First-principles data

Task: estimate the B1WC result for AgTl2AsS2 (space group I-4m2) (at 1 GPa).
Answer: volume 25.9 Å³ per atom

Q: What does GGA-PBEsol give for MgZnCdSnSe4 (space group I-4, no. 82)?
A: The volume is 28.1 Å³ per atom.

Task: estimate the optB88-vdW result for HfPt6Si4 (space group P-6m2).
Answer: volume 15.7 Å³ per atom

Q: What does HSE give for Sr2InO4 (space group I4/mmm)?
A: The volume is 15.3 Å³ per atom.

Task: estimate the r²SCAN result for LaAg2Al2 (space group I4/mmm, no. 139) (pressure: 1.5 GPa).
Answer: volume 21.1 Å³ per atom

Task: estimate the r²SCAN result for HfAuIn (space group F-43m) (+2% biaxial strain in the (001) plane).
Answer: volume 22.5 Å³ per atom

Task: estimate the r²SCAN result for BaY3Pd (space group Pm-3m, no. 221).
Answer: volume 35.4 Å³ per atom

Q: What does r2SCAN+D3(BJ) give for Rb2SO2F4 (space group I4/mmm, no. 139)?
A: The volume is 16.2 Å³ per atom.

Q: What does r2SCAN+D3(BJ)+SOC give for Sr2Bi2O7 (space group Imma, no. 74) (uniaxial [001] strain of -1.6%)?
A: The volume is 14.9 Å³ per atom.

Task: estimate the PET-OMAD-S (machine-learned potential) result for InGa5Bi6 (space group P3m1, no. 156) ((0001) in-plane biaxial strain of -3%).
Answer: volume 31.4 Å³ per atom

Q: What does AM05 give for Ag3Sn (space group P6_3/mmc, no. 194)?
A: The volume is 18.1 Å³ per atom.
Measurements on Ag3Sn (Pmmn) find a volume of 18.49 Å³/atom (diffraction).

Task: estimate the r²SCAN result for YSc5AlN7 (space group R3m) (-3% uniaxial strain along [1-100]).
Answer: volume 11.2 Å³ per atom

Task: estimate the HSE result for Sc3Pb (space group P6_3/mmc, no. 194).
Answer: volume 23.6 Å³ per atom

Task: estimate the HISS result for NbNi2Si3 (space group P-4m2, no. 115).
Answer: volume 13.9 Å³ per atom

Task: estimate the HSE06+D3 result for H5NBr2 (space group Imm2, no. 44) (pressure: 6 GPa).
Answer: volume 12.5 Å³ per atom

Q: What does HSE12s+SOC give for BaCu4As2 (space group Cmmm, no. 65) ((100) in-plane biaxial strain of +2.4%)?
A: The volume is 19.8 Å³ per atom.
As measured, unstrained BaCu4As2 (R-3m) has a volume of 18.09 Å³/atom (diffraction).

Q: What does PET-OMat-S (machine-learned potential) give for ordered Mg0.75Zn0.25O (space group C2/m, no. 12) (pressure: 3 GPa)?
A: The volume is 9.6 Å³ per atom.

Task: estimate the GGA-PBEsol result for Mg2SiO4 (space group Fd-3m).
Answer: volume 9.4 Å³ per atom
When Mg2SiO4 (Fd-3m) is measured, the volume is 9.36 Å³/atom (diffraction).

Task: estimate the GGA-PBEsol result for Ga3AlNSb3 (space group Pm, no. 6).
Answer: volume 22.9 Å³ per atom

Q: What does r²SCAN give for HfSi (space group F-43m, no. 216)?
A: The volume is 27.7 Å³ per atom.
In the lab, HfSi (Pnma) shows a volume of 16.97 Å³/atom (diffraction).

Q: What does LDA give for BaCuSn (space group P4/nmm, no. 129)?
A: The volume is 26.4 Å³ per atom.

Q: What does GGA-PBEsol give for Sr2EuCaMg2 (space group I4/mmm, no. 139) (remark: not the ground state)?
A: The volume is 37.2 Å³ per atom.

Task: estimate the rVV10 result for YBrCl2 (space group P1) (remark: doubtful: it relaxed to a cell whose proportions differ from the given one's by over 8%).
Answer: volume 31.6 Å³ per atom

Q: What does r2SCAN+D3(BJ) give for MgTiGa6 (space group P4/mmm, no. 123)?
A: The volume is 15.9 Å³ per atom.

Task: estimate the optB88-vdW result for HfAg5 (space group P4/mmm, no. 123).
Answer: volume 18.7 Å³ per atom

Q: What does HSE give for Sn4Ge7Si (space group P3m1, no. 156)?
A: The volume is 26.5 Å³ per atom.

Q: What does r2SCAN+SOC give for Sr4SbPBr2 (space group I-4m2, no. 119)?
A: The volume is 34.2 Å³ per atom.

Task: estimate the r²SCAN result for Cu3N (space group Pm-3m, no. 221) ((001) in-plane biaxial strain of +1.5%).
Answer: volume 13.9 Å³ per atom
Experimentally, unstrained Cu3N (Pm-3m) has a volume of 13.87 Å³/atom (diffraction).

Q: What does HSE give for LaAuSn (space group P6_3mc, no. 186) ((0001) in-plane biaxial strain of +2%)?
A: The volume is 26.6 Å³ per atom.

Task: estimate the HISS result for MoPt2-type WPt2 (pressure: 12 GPa).
Answer: volume 14.4 Å³ per atom

Task: estimate the GGA-PBEsol result for ordered NaIn0.5Al0.5Se0.5S1.5 (space group P1, no. 1).
Answer: volume 25.0 Å³ per atom

Q: What does GGA-PBEsol give for Li3AgCl4 (space group I-42m, no. 121)?
A: The volume is 21.3 Å³ per atom.